crystal, symmetry, system, method, remark, result, experiment
Cu5Cr2O10, P-1, -, r²SCAN+U, without scattering by spins, "a-axis lattice thermal conductivity κ_lat at room temperature (r2SCAN+U, phonon BTE) 3.03 W m⁻¹ K⁻¹; lattice thermal conductivity along the b axis at room temperature (BTE, r2SCAN+U) 2.12 W m⁻¹ K⁻¹; lattice thermal conductivity along the c axis at room temperature (BTE, r2SCAN+U) 2.88 W m⁻¹ K⁻¹; lattice thermal conductivity along the most conductive direction at room temperature (BTE, r2SCAN+U) 4.00 W m⁻¹ K⁻¹; average lattice thermal conductivity of the isotopically pure crystal at room temperature (BTE, r2SCAN+U) 2.80 W m⁻¹ K⁻¹", -
GeSiO4, I-4, -, DD-RSH-CAM with spin-orbit coupling, -, theoretical band gap Eg 10.08 eV, -
IrCu, "R3̄m, No. 166", -, r2SCAN meta-GGA, -, modulus of elasticity in shear 107 GPa; Young's modulus E 281 GPa, -
Ag₂HgSnTe₄, "I4̄, No. 82", -, r²SCAN+rVV10, -, mean atomic volume 33.3 Å³ per atom, -
Mn₆FeCo, "P4/mmm, No. 123", (100) surface plane, r2SCAN meta-GGA, -, surface energy γ 1.91 J/m², -
TaPd, P4/nmm, -, r2SCAN meta-GGA, -, net spin moment 0.00 Bohr magnetons per atom, -
CdZnGe₂P₄, "I4̄, No. 82", -, Slack's formula on r²SCAN+rVV10's elastic constants, -, Slack-model lattice thermal conductivity κL at room temperature 9.4 W m⁻¹ K⁻¹, -
oxalonitrile, "Pbca, No. 61", -, r2SCAN meta-GGA, -, modulus of elasticity in shear 3 GPa; Young's modulus E 7 GPa, -
NaV2O4, Pmmn, -, "r²SCAN, at 300 K with vibrations", -, vibrationally corrected r²SCAN volume at room temperature 12.00 Å³ per atom, "NaV2O4 (C2/c): volume 11.58 Å³/atom (293 K, diffraction)"
Ga2Ge2S5, Pna21, -, HSE06 hybrid DFT, -, theoretical smallest valence-to-conduction band separation at the same k-point 2.89 eV, -
CdZn3Se4, P-43m, -, G₀W₀@r²SCAN (with r²SCAN's spin-orbit coupling added), -, theoretical minimum direct band gap (G0W0+SOC) 2.25 eV; theoretical G0W0+SOC direct–fundamental gap difference 0.00 eV, -
SrLa₂O₄, "Fd3̄m, No. 227", (211) surface plane, r2SCAN meta-GGA, may be polar, surface energy γ 0.97 J/m², -